| crystal | space group | case | functional | mean atomic volume [Å³/atom] | measured |
|---|---|---|---|---|---|
| hexagonal ZrN | P63/mmc | - | PET-OMat-S (machine-learned potential) | 12.2 | ZrN (Fm-3m): volume 11.99 Å³/atom (diffraction) |
| Pb2ZrTiO6 | P4mm | -3% biaxial strain in the (100) plane | PET-MAD-S 1.6+D3(BJ) (machine-learned potential) | 13.0 | - |
| NbVW2 | P2/m | P2/m order with 50% unlike pairs | GGA-PBEsol | 15.5 | - |
| MgO | P4/mmm | - | rev-vdW-DF2 | 16.1 | MgO (Fm-3m): volume 9.33 Å³/atom (298 K, diffraction) |
| ZrTiS4 | P-4m2 | at 4 GPa | GGA-PBEsol | 18.1 | - |
| beta-quartz GeO2 | P6222 | - | GGA-PBEsol | 16.4 | GeO2 (P42/mnm): volume 9.22 Å³/atom (diffraction) |
| tetragonal CdKI2Br | P4/mmm | - | SevenNet-0 (machine-learned potential) | 39.8 | - |
| NbIr | Pmma | - | r²SCAN | 16.0 | NbIr (P4/mmm): volume 15.67 Å³/atom (diffraction) |
| cubic InNi2Sb | Fm-3m | pressurized to 4 GPa | GGA-PBEsol | 15.2 | - |
| monoclinic ZnAg2O2 | P21/c | +2% biaxial strain parallel to (100) | GGA-PBE | 15.2 | - |
| orthorhombic Ti2ZrBa3O9 | Cmmm | +1.5% [100] uniaxial strain | GGA-PBE | 13.8 | - |
| K2TlVF6 | Fm-3m | - | GGA-PBE | 19.2 | - |
| orthorhombic NiTiGe | Pnma | +2.4% biaxial strain parallel to (010) | PET-OMAD-S (machine-learned potential) | 13.8 | - |
| cubic WKCsF6 | F-43m | - | GGA-PBE | 21.0 | - |
| hexagonal Ga2La | P6/mmm | - | GGA-PBEsol | 23.1 | volume 23.71 Å³/atom (diffraction) |
| TiSi2O6 | C222 | C222 order with 67% unlike pairs | GGA-PBE | 16.1 | - |